BaSrGeAs2 (P21), +1.5% biaxial strain in the (001) plane; DFT-HSE06; calculated band gap E_g: 1.01 eV
Bi2Se2Te (R3m), +3% biaxial strain in the (0001) plane; PBE0; calculated band gap E_g: 1.05 eV; vs experiment: unstrained Bi2Se2Te (alloy, R-3m): band gap = 0.25 eV (ARPES at 10-80 K)
As4B3In3Sb2 (P3m1); DFT-r2SCAN; crystal density: 5.642 g/cc; mean nearest-neighbour distance: 2.350 Å; lattice constant a: 3.944 Å; lattice parameter c: 20.11 Å; avg. NN distance at the In site (4 neighbors): 2.603 Å
Heusler-type Mn3Si, -1% axial strain in the [111] direction; DFT (LDA); magnetic moment per atom: 0.36 μB per atom
Hg4P6N12O (I-43m); DFT (LDA); lowest ω_opt(Γ) (< 0 if imaginary): 58.29 cm-1
Sr3Ga2As4 (C2/m); DFT-r2SCAN; heat of formation: -1.00 eV/atom
Bi2Ga2S5 (P-3m1), in the Ga2Bi2Se5 lattice; DFT (LDA) (remark: doubtful); DOS near E_F (about ±0.2 eV): 0.191 states/eV per atom
Sc10CoRu (P-1); DFT-r2SCAN (remark: doubtful: the average over energy may be far from the value at the Fermi level itself, and can even change the other way); DOS near E_F (about ±0.4 eV): 0.985 states/eV per atom
Ag12Mn3Sc (P4/mmm); MACE-MPA-0 (machine-learned potential) (remark: not the ground state); lowest ω_opt(Γ) (< 0 if imaginary): 40.85 cm-1
Al3In2N4P (I-4m2); DFT-r2SCAN; DOS near E_F (about ±0.2 eV): 0.048 states/eV per atom
BaCuMnSe3 (P21/m); DFT-PBEsol; DOS near E_F (about ±0.4 eV): 0.396 states/eV per atom; spin polarisation of the electronic states near the Fermi level: 77.08 %; highest spin moment of any atom: 3.676 μB
NOP (Cc); DFT-HSE06; calculated minimum direct band gap: 7.211 eV; modulus of rigidity (Hill average): 58.74 GPa; E_Hill: 129.7 GPa; Hill-averaged Poisson ratio: 0.104; v_L (polycrystal): 7.093 km/s; polycrystalline transverse sound velocity: 4.715 km/s